Computed values

compound; symmetry; case; theory; remark; result; observed
tetragonal scandium niobate (ScNbO4); No. 141; -; DFT (r2SCAN); -; formation energy -3.23 eV/atom; -
orthorhombic InPdPtSc; No. 44; -; DFT (PBEsol); -; density of states within about 0.4 eV of the Fermi level 0.488 states/eV per atom; -
BaMgF4; Cmc21; -; DFT (r2SCAN); -; "lowest optical phonon at the zone centre (negative if imaginary) 55.33 cm⁻¹; mean electronic relative permittivity 2.227; long-wavelength refractive index (mean over directions) 1.492"; refractive index = 1.473 (at 530 nm, greatest principal value)
orthorhombic GaZnPtRh; No. 47; -; hybrid DFT (HSE06); -; "density of states within about 0.2 eV of the Fermi level 0.173 states/eV per atom; shear modulus (Hill average) 77.11 GPa; Young's modulus (Hill average) 204.8 GPa; Poisson's ratio (Hill average) 0.328; longitudinal speed of sound in a polycrystal 4.828 km/s; transverse speed of sound in a polycrystal 2.443 km/s"; -
ZrTi2Se6; R-3; +4.5% biaxial strain in the (0001) plane, other dimensions held; GFN1-xTB (tight binding); "doubtful: it relaxed to a cell whose proportions differ from the given one's by over 8%; without LO-TO splitting"; highest zone-center phonon frequency 210 cm-1; -
hexagonal BZO (BaZrO3); No. 194; -; rigid-ion Morse (force field); -; volume 15.6 Å³/atom; BaZrO3 (Pm-3m): volume = 14.73 Å³/atom (diffraction)
cubic AlFeCo2; No. 225; -; hybrid DFT (HSE06); -; volume 11.5 Å³/atom; -
trigonal InVZrC; No. 164; -; DFT (PBEsol); -; bulk modulus 135 GPa; -
orthorhombic ordered Ba0.25Ca0.75Se; No. 65; lattice fixed to that of BaCa3S4; hybrid DFT (HSE06); -; theoretical smallest direct gap 2.561 eV; -
orthorhombic Ga5N4P; No. 44; -; DFT (r2SCAN); without LO-TO splitting; highest zone-center phonon frequency 669 cm-1; -
monoclinic aluminum orthophosphate (AlPO4); No. 4; +2.4% (001) biaxial strain; HISS; -; theoretical band gap 8.20 eV; unstrained AlPO4 (phase not stated): optical gap = 8.1 eV
orthorhombic AgK3Rb2O2Te; No. 25; -; DFT (r2SCAN); -; volume 31.6 Å³/atom; -
InAlBP3; P3m1; -; DFT (LDA); -; volume 18.5 Å³/atom; -
alpha-BFO; -; uniaxially strained by -1.5% along [0001]; DD-PBE0; -; theoretical band gap 1.99 eV; -
B2 ScRu; Pm-3m; -; DFT (PBEsol); -; "lattice constant a 3.169 Å; density 7.618 g/cm³; mean distance to the nearest neighbour 2.745 Å; mean distance from Ru to its 8 nearest neighbours 2.745 Å"; a = 3.203 Å (experimental lattice constant quoted from earlier work), density = 7.4 g/cm³ (B2)
rhombohedral ordered Cd0.2Zn0.8O; No. 160; +1% (0001) biaxial strain; hybrid DFT (HSE06); -; strain normal to the (0001) plane -0.813 %; -
CaFe2I6; C2/m; -; hybrid DFT (HSE06); -; "hole mass (harmonic mean over directions) 0.696 m_e; largest spin moment on one atom 3.680 μB"; -
tetragonal Mg5SrN2Sb2; No. 139; -; PET-OMAD-S (machine-learned potential); -; elastic Debye temperature 442.1 K; -
Cu2CdSnTe4; I-42m; +1.5% uniaxial strain along [100]; DFT (r2SCAN); -; volume 30.4 Å³/atom; -
rhombohedral CrAuS2; No. 166; -1% (10-10) biaxial strain; PET-OMat-S (machine-learned potential); -; volume 19.2 Å³/atom; unstrained CrAuS2 (R3m): volume = 18.78 Å³/atom (diffraction)
orthorhombic Al4NiPt2Ru; No. 65; -; DFT (r2SCAN); -; density of states within about 0.2 eV of the Fermi level 0.326 states/eV per atom; -
orthorhombic Ir2WV; No. 65; -; SevenNet-0 (machine-learned potential); without LO-TO splitting; highest zone-center phonon frequency 184 cm-1; -
hafnon (hafnium orthosilicate); -; +1% (100) biaxial strain; DFT (LDA); -; "energy relative to the unstrained cell 3.620 meV/atom; mean in-plane stress, positive in tension 5.640 GPa"; -
Zr4Te3Se; I4mm; -; DFT (LDA); -; "density of states within about 0.4 eV of the Fermi level 0.539 states/eV per atom; energy of mixing from ZrTe and ZrSe in the P4/nmm structure 17.33 meV/atom"; -
cubic GaZnPdIr; No. 216; -; DFT (r2SCAN); -; volume 13.9 Å³/atom; -
monoclinic PbSr4Te3Se2; No. 8; -; DFT (PBEsol); -; "mean electronic relative permittivity 7.809; long-wavelength refractive index (mean over directions) 2.795"; -
ZrTaSnTe6; P3m1; -; rev-vdW-DF2; -; density of states within about 0.2 eV of the Fermi level 0.533 states/eV per atom; -
orthorhombic MnCu2SiSe4; No. 42; -; hybrid DFT (HSE06); doubtful: it includes the strain energy of another functional's geometry; formation energy -0.58 eV/atom; -
InAlSe2Te; Cm; +1.6% biaxial strain in the (001) plane, other dimensions held; r2SCAN+D3(BJ); without LO-TO splitting; highest zone-center phonon frequency 313 cm-1; -
trigonal TiCrSi3C5; No. 156; under biaxial strain of +1% in the (0001) plane, other dimensions fixed; DFT (r2SCAN); -; net magnetic moment 0.20 μB/atom; -
tetragonal Ni3Sr2P4; No. 115; -; PBEsol+DMFT; -; theoretical band gap 0.00 eV; -
tetragonal TiZr2Mg; No. 123; -; DFT (PBEsol); -; phonon-limited resistivity at 300 K 40.6 μΩ cm; -